Calculated properties

r2SCAN+D4 predicts that Bi2SmO4Br [P4/mmm, No. 123] has a formation energy of -2.19 eV per atom.
r2SCAN+rVV10 gives HoNbO4 [C2/c] a K_0 of 165 GPa. Measurements on it find a bulk modulus of 185 GPa (fergusonite, monoclinic, 300 K, high-pressure powder XRD).
HSE predicts that BiAsSe3 [R3m, No. 160] has a calculated bandgap energy of 0.59 eV.
HSE predicts that Ca2AlO3Cl [P4/nmm] has a calculated minimum direct band gap of 6.59 eV.
r2SCAN+rVV10 gives Bi3AsS3 [P21/m, No. 11] a formation energy of -0.27 eV per atom.
r²SCAN gives NbZr3C2N2 [R-3m, No. 166] a density ρ of 7.18 g/cm^3, an E_hull (compound itself excluded from the hull) of 6 meV/atom, a cohesive energy (E_coh) of 7.45 eV per atom and a DOS at E_F of 0.30 per eV per atom.
r2SCAN+rVV10 predicts that the Li-Ga compound Li2Ga7 [Cm, No. 8] has a net spin moment of 0.00 μB/atom.
r²SCAN predicts that CrFeSr2AsO3 [P4/nmm, No. 129] has a calculated bandgap energy of 0.34 eV.
r2SCAN+rVV10 predicts that berlinite (AlPO4) [P3121] has a density ρ of 2.69 g/cm^3, an E_hull (compound itself excluded from the hull) of -66 meV/atom and a cohesive energy (E_coh) of 6.00 eV per atom. When it is measured, the density is 2.64 g/cm³ (berlinite).
r2SCAN+U, scaled to measurement gives SnZn2SiN4 [Pc, No. 7] a Mn²⁺ emission energy (r2SCAN+U) of 2.22 eV.
r2SCAN+rVV10 predicts that SnGeSe2 [Pmc21] has a density ρ of 5.72 g/cm^3, an E_hull (compound itself excluded from the hull) of 22 meV/atom and a cohesive energy (E_coh) of 3.55 eV per atom.
r2SCAN+rVV10 gives Ta2W2O11 (tantalum tungsten oxide) [R-3m, No. 166] an atomic volume of 15.3 Å3/atom.